Simulation summary

Au2CaBa (space group P63/mmc) by r2SCAN meta-GGA => V/N 30 Å³/atom
BiY6Sb2Te3 (space group C2/m) by r²SCAN+rVV10 => V/N 30 Å³/atom
InMg2Cs2Cl7 (space group I4/mmm) by r²SCAN+rVV10 => V/N 28 Å³/atom
Zr3NiP2 (space group Pnma) by r2SCAN meta-GGA => V/N 17 Å³/atom
ZnCuPtNi (space group F-43m) by r2SCAN meta-GGA => V/N 13 Å³/atom
BiN3S4Cl4 (space group P-1) by r²SCAN+rVV10 => V/N 24 Å³/atom
TiFeSn (space group Pnma) by r2SCAN meta-GGA => V/N 17 Å³/atom [observed: TiFeSn (F-43m): volume = 21.14 Å³/atom (diffraction)]
Sn3Ti5O (space group P63/mcm) by r2SCAN meta-GGA => V/N 17 Å³/atom
SnPt2Sb (space group P-6m2) by r2SCAN meta-GGA => V/N 21 Å³/atom
CoYAs2 (space group P4/nmm) by r2SCAN meta-GGA => V/N 18 Å³/atom
LiEu2CN2I3 (space group Fd-3m) by r2SCAN meta-GGA => V/N 24 Å³/atom [observed: volume = 24.11 Å³/atom (293 K, diffraction)]
K6BrCl5 (space group C2/m) by r²SCAN+rVV10 => V/N 31 Å³/atom
Ag2RuLa3 (space group P2/m) by r2SCAN meta-GGA => V/N 26 Å³/atom
NbIrGa (space group P-62m) by r2SCAN meta-GGA => V/N 15 Å³/atom
RuSmGe (space group Pnma) by r2SCAN meta-GGA => V/N 19 Å³/atom [observed: volume = 19.11 Å³/atom (diffraction)]
MgBr2·9H2O (space group C2/c) by r²SCAN+rVV10 => V/N 10 Å³/atom
Pu4CaO12 (space group C2/m) by r2SCAN meta-GGA => V/N 16 Å³/atom
Rb2PaF6 (space group P42/mnm) by r2SCAN meta-GGA => V/N 24 Å³/atom
CaMo2O9P2 (space group Pnma) by r²SCAN+U => V/N 13 Å³/atom
ReK2S4 (space group P21/m) by r²SCAN+rVV10 => V/N 27 Å³/atom
Ra4RhI4 (space group C2/m) by r²SCAN+rVV10 => V/N 47 Å³/atom
V2TaN (space group C2/m) by r2SCAN meta-GGA => V/N 12 Å³/atom
SrLaAu2 (space group Fm-3m) by r2SCAN meta-GGA => V/N 27 Å³/atom
BiAg4Mg (space group F-43m) by r2SCAN meta-GGA => V/N 20 Å³/atom